## Ag2AuSn3 in #42
MS2 results
cell volume per atom: 21.0 Å³/atom

## Au3Cu3Sn2 in Amm2, -4.5% uniaxial strain along [010]
PET-OMat-S (machine-learned potential) results
cell volume per atom: 17.4 Å³/atom

## Co2CuNi in #8
DFT (PBEsol) results
cell volume per atom: 10.7 Å³/atom

## O6PbSrTi2 in #123, -1.2% biaxial strain in the (001) plane
r2SCAN meta-GGA results
cell volume per atom: 11.9 Å³/atom

## ThSi in Pnma
r2SCAN meta-GGA results
cell volume per atom: 24.4 Å³/atom
experiment: volume 24.08 Å³/atom (diffraction)

## CCrMo2N2 in #44
MACE-MPA-0 (machine-learned potential) results
cell volume per atom: 9.8 Å³/atom

## alpha-germanium telluride in #160
r2SCAN meta-GGA results
cell volume per atom: 27.7 Å³/atom
experiment: GeTe (Fm-3m): volume 27.27 Å³/atom (diffraction)

## MnPrSb in #62
DFT (PBE) results
cell volume per atom: 24.2 Å³/atom

## W2IrPt in Pmm2
r2SCAN meta-GGA results
cell volume per atom: 15.1 Å³/atom

## Ta3Si5C8 in P-4
PET-OMAD-S (machine-learned potential) results
cell volume per atom: 11.8 Å³/atom

## antifluorite diiridium phosphide
SevenNet-l3i5 (machine-learned potential) results
cell volume per atom: 14.6 Å³/atom
experiment: volume 14.19 Å³/atom (diffraction)

## AlFeLa2O6 in #225, at 5 GPa
r2SCAN meta-GGA results
cell volume per atom: 11.2 Å³/atom

## L12 Pd3Sn
PET-OMAD-S (machine-learned potential) results
cell volume per atom: 15.7 Å³/atom
experiment: volume 15.71 Å³/atom (diffraction)

## CoPd in #187
DFT (PBEsol) results
cell volume per atom: 12.7 Å³/atom

## Sn2Ge5Si in I-42m, +2% biaxial strain in the (001) plane
PET-OMAD-S (machine-learned potential) results
cell volume per atom: 25.6 Å³/atom

## SnGe3S4 in Cm
DFT (PBEsol) results
cell volume per atom: 20.5 Å³/atom